Q: What does PBEsol give for TlAsF6 (space group R-3) (remark: without LO-TO splitting)?
A: The top optical phonon is 642 cm-1.

Q: What does PBEsol give for Al1 Mo3 (space group Immm) (remark: without LO-TO splitting)?
A: The top optical phonon is 374 cm-1.

Q: What does PBEsol give for Mg2Cd2SSe3 (space group P3m1) (-1% biaxial strain in the (11-20) plane) (remark: without LO-TO splitting)?
A: The top optical phonon is 353 cm-1.

Task: estimate the r2SCAN result for ordered ZnS0.5Se0.5 (space group I-42d) (remark: without LO-TO splitting).
Answer: top optical phonon 312 cm-1

Q: What does PBEsol give for Ac1 Cs1 Se1 Te1 (space group R3m) (remark: without LO-TO splitting)?
A: The top optical phonon is 129 cm-1.

Task: estimate the CHGNet 0.3.0 (machine-learned potential) result for PbSnSSe (space group R3m) (remark: doubtful: the cells may differ in a second way, such as a distortion that only some of them made, so their differences needn't come from the stated change; without LO-TO splitting).
Answer: top optical phonon 158 cm-1

Task: estimate the PBEsol result for ScAlN2 (space group P4/mmm) (+0.8% biaxial strain in the (001) plane) (remark: without LO-TO splitting).
Answer: top optical phonon 636 cm-1

Task: estimate the r2SCAN result for Bi1 Se3 Tl3 (space group R3m) (remark: without LO-TO splitting).
Answer: top optical phonon 182 cm-1

Q: What does HSE06 give for ordered ScSi0.5Ge0.5 (space group Amm2) (+2.25% [010]/[001] shear strain) (remark: without LO-TO splitting)?
A: The top optical phonon is 339 cm-1.

Q: What does HSE06 give for As2 Bi3 La6 Sb1 (space group C2/m) (remark: without LO-TO splitting)?
A: The top optical phonon is 151 cm-1.

Task: estimate the PBEsol result for Cu1 Hf3 (space group P4/mmm) (in the Hf3Pd lattice) (remark: without LO-TO splitting).
Answer: top optical phonon 154 cm-1

Q: What does PBEsol give for O6 Pb1 Sn1 Ti2 (space group Amm2) (biaxial ε∥ = +1.2%, (001) plane) (remark: without LO-TO splitting)?
A: The top optical phonon is 814 cm-1.

Task: estimate the HSE06 result for Ta3Cr2 (space group R-3m) (remark: without LO-TO splitting).
Answer: top optical phonon 286 cm-1

Task: estimate the PET-OMat-S (machine-learned potential) result for Cd3 Hg3 S2 Se4 (space group P-3m1) (in the Cd3Sn3S2Se4 lattice) (remark: without LO-TO splitting).
Answer: top optical phonon 207 cm-1

Task: estimate the r2SCAN result for As1 Bi1 Lu2 O8 (space group C2) (remark: without LO-TO splitting).
Answer: top optical phonon 781 cm-1

Task: estimate the PET-MAD-S 1.6 (machine-learned potential) result for Mg1 N1 Na1 (space group Ama2) (remark: without LO-TO splitting).
Answer: top optical phonon 634 cm-1

Q: What does rVV10 give for Cl1 Sb1 Se1 (space group C2/m) (remark: without LO-TO splitting)?
A: The top optical phonon is 208 cm-1.

Q: What does r2SCAN give for Cu2 S3 Se1 Si1 Sr1 (space group P1) (+1.6% biaxial strain in (001), no Poisson relaxation) (remark: without LO-TO splitting)?
A: The top optical phonon is 500 cm-1.

Q: What does LDA give for In1 Pt2 Y2 (space group Immm) (remark: without LO-TO splitting)?
A: The top optical phonon is 195 cm-1.

Q: What does r2SCAN give for Bi1 In1 S3 (space group P2_1/m) (biaxial ε∥ = -1.6%, (010) plane) (remark: without LO-TO splitting)?
A: The top optical phonon is 320 cm-1.

Q: What does PET-OMat-S (machine-learned potential) give for Cu1 Pd2 Sc1 (space group I4/mmm) (remark: without LO-TO splitting)?
A: The top optical phonon is 224 cm-1.

Q: What does PBEsol give for Co2Zn2Ge (space group P-3m1) (-2.4% uniaxial strain along [11-20]) (remark: without LO-TO splitting)?
A: The top optical phonon is 312 cm-1.

Q: What does LDA give for Sc2NbB6 (space group P6/mmm) (remark: without LO-TO splitting)?
A: The top optical phonon is 854 cm-1.

Task: estimate the r2SCAN result for Ge1 Si4 Sn1 (space group P3m1) (at p = 1 GPa) (remark: without LO-TO splitting).
Answer: top optical phonon 486 cm-1

Q: What does PET-OMAD-S (machine-learned potential) give for Ta2NbW5 (space group Pmm2) (remark: without LO-TO splitting)?
A: The top optical phonon is 286 cm-1.

Q: What does HSE06 give for Ag2ZnPbSe4 (space group I-42m) (at 3 GPa) (remark: without LO-TO splitting)?
A: The top optical phonon is 228 cm-1.

Q: What does PET-OMat-S (machine-learned potential) give for Nb1 Ni5 (space group F-43m) (at p = 6 GPa) (remark: without LO-TO splitting)?
A: The top optical phonon is 462 cm-1.

Task: estimate the PBEsol result for Ag2 Al1 In1 Pt2 Ti2 (space group P-4m2) (remark: without LO-TO splitting).
Answer: top optical phonon 288 cm-1

Q: What does HSE06 give for Ag2 Cu2 Te4 Ti1 (space group I-42m) (biaxial ε∥ = -0.75%, (001) plane) (remark: without LO-TO splitting)?
A: The top optical phonon is 278 cm-1.

Q: What does B3LYP give for Cd1 P1 Sb1 (space group C2) (uniaxial strain ε = +1.5% along [100]) (remark: without LO-TO splitting)?
A: The top optical phonon is 407 cm-1.

Task: estimate the PBEsol result for Ag2 Cd1 Pt1 (space group P4mm) (remark: without LO-TO splitting).
Answer: top optical phonon 179 cm-1

Task: estimate the HSE06 result for wolframite-type NiWO4 (remark: not the ground state; without LO-TO splitting).
Answer: top optical phonon 915 cm-1
In experiments on it, the highest zone-centre phonon is 891 cm⁻¹ (wolframite, monoclinic, powder, Raman).